{"compound": "ordered Cd0.8Hg0.2Se0.4Te0.6", "space_group": "No. 44", "method": "AM05", "calculated Eg [eV]": 0.2}
{"compound": "Al2PtNi", "space_group": "No. 123", "system": "-1.6% uniaxial deformation along [001]", "method": "HSE06", "calculated Eg [eV]": 0.0}
{"compound": "Mn2Fe4AlSn5", "space_group": "Immm", "method": "r2SCAN", "average DOS within approximately ±0.4 eV of the Fermi level [states/eV per atom]": 0.506, "spin polarization near the Fermi level [%]": -21.68, "highest Γ-point phonon frequency of the simulation cell [cm^-1]": 317.0, "maximum spin magnetic moment on a single atom [μ_B]": 3.165, "formation energy referenced to the Cmmm phases of MnFe2Sn3 and MnFe2Al3 [meV/atom]": 7.119}
{"compound": "Cd2SeTe", "space_group": "I-42d", "system": "at 1.5 GPa", "method": "r2SCAN", "V/N [Å^3/atom]": 31}
{"compound": "InGaBAlP4", "space_group": "No. 6", "system": "-3.6% uniaxial deformation along [001]", "method": "LDA", "calculated direct gap Eg,dir [eV]": 0.566}
{"compound": "KIrS2", "space_group": "P-3m1", "method": "HSE06", "calculated direct gap Eg,dir [eV]": 2.563, "hole effective mass (harmonic mean over directions) [m_0]": 0.944}
{"compound": "ZrKF5", "space_group": "No. 71", "method": "HSEsol", "calculated Eg [eV]": 8.2}
{"compound": "Sc3As2Se", "space_group": "No. 71", "method": "PBEsol", "remark": "without LO-TO splitting", "highest optical phonon frequency at Γ [cm^-1]": 262}
{"compound": "Heusler GaRu2Nb", "method": "PBEsol", "V/N [Å^3/atom]": 14}
{"compound": "Al2ZnGeO6", "space_group": "No. 146", "method": "PBEsol", "low-frequency dielectric constant": 13}
{"compound": "thiogallate-type Al2CdSe4", "measured": "volume 25.20 Å³/atom (diffraction)", "method": "PET-OMat-S (machine-learned potential)", "V/N [Å^3/atom]": 27}
{"compound": "delafossite CuLaO2", "method": "DD-r2SCANH", "calculated direct gap Eg,dir [eV]": 4.736}
{"compound": "AlCu2Si", "space_group": "No. 225", "method": "r2SCAN", "remark": "without LO-TO splitting", "highest optical phonon frequency at Γ [cm^-1]": 244}
{"compound": "Mo2Ti", "space_group": "No. 227", "method": "SevenNet-l3i5 (machine-learned potential)", "lowest zone-center optical phonon frequency (negative if imaginary) [cm^-1]": 104.1}
{"compound": "LiCuS", "space_group": "P-6m2", "method": "PBEsol", "V/N [Å^3/atom]": 15}
{"compound": "Fe7Mn2", "space_group": "No. 162", "method": "PBEsol+DMFT", "remark": "not the ground state", "max. long-lived d moment (PM state) [μ_B]": 0.624, "largest instantaneous d-shell magnetic moment [μ_B]": 2.136, "mass enhancement factor": 1.876}